formula; space group; system; method; result; experiment
Mn2Co3NiGe2; I-42d; transition: Curie; PBE linear response, Monte Carlo; Curie temperature from linear-response exchange parameters 887 K; -
2H-tungsten telluride; -; -; r2SCAN+D4; heat of formation -0.06 eV per atom; WTe2 (Pmn21): formation enthalpy -38 kJ/mol (single crystal, 298.15 K, fluorine combustion calorimetry)
PdReF6; R-3; -; r2SCAN; magnetic moment per atom 0.12 μB/atom; -
lutetium oxyselenide; P63/mmc; -; rev-vdW-DF2; magnetic moment per atom 0.00 μB/atom; -
BaPtH6; R-3m; -; r2SCAN; partial charge on hydrogen from Bader analysis -0.30 e; -
KNaHgTe2; P3m1; -; r2SCAN; volume per atom 34.5 Å3/atom; -
TmBiO3; R-3; -; r2SCAN; heat of formation -2.55 eV per atom; -
BeCN2; Pc; NM calculation; r2SCAN; volume per atom 9.3 Å3/atom; -
LiCr2F6; P1; -; r2SCAN+U; "crystal density 3.52 g/cm3; energy relative to the most stable decomposition products 27 meV per atom"; -
trirubidium heptaphosphide; P41; -; HSE06; "calculated minimum direct energy gap 2.96 eV; crystal density 2.40 g/cm3; energy relative to the most stable decomposition products 17 meV per atom"; -
Cs5GdS4; R3; -; PBE; magnetic moment per atom 0.70 μB/atom; -
KZnSb; P63/mmc; -; PBE; heat of formation -0.41 eV per atom; -
Ba2MnTeO6; Fm-3m; -; r2SCAN; volume per atom 13.9 Å3/atom; volume 13.84 Å³/atom (100 K, diffraction)
LiCuO; I4/mmm; -; HSE06; volume per atom 11.4 Å3/atom; volume 11.50 Å³/atom (diffraction)
NaTiO(AsO4); Cmme; -; r2SCAN; heat of formation -2.25 eV per atom; -
LaB2N3; P21; -; r2SCAN; magnetic moment per atom 0.00 μB/atom; -
K2Ba2OTe2; I4/mmm; -; HSE06; calculated minimum direct energy gap 2.87 eV; -
Na2Li2Sn3S8; P-4; -; r2SCAN; magnetic moment per atom 0.00 μB/atom; -
LiCrO2; Cmc21; -; r2SCAN+U; "crystal density 4.23 g/cm3; energy relative to the most stable decomposition products 33 meV per atom"; -
LiCrGeS4; Imma; -; r2SCAN; volume per atom 17.8 Å3/atom; -
Ba2(CN2)Cl2; C2/m; -; r2SCAN+rVV10; "shear elastic modulus 12 GPa; modulus of elasticity in tension 33 GPa"; -
Cu2ZnB2S5; C2; -; r2SCAN; magnetic moment per atom 0.00 μB/atom; -
BaInO2Cl; P-6m2; -; r2SCAN; "crystal density 4.59 g/cm3; energy relative to the most stable decomposition products 501 meV per atom; cohesive energy per atom 4.20 eV per atom"; -
PaRu2Tl; Fm-3m; -; HSE06; calculated energy band gap 0.00 eV; -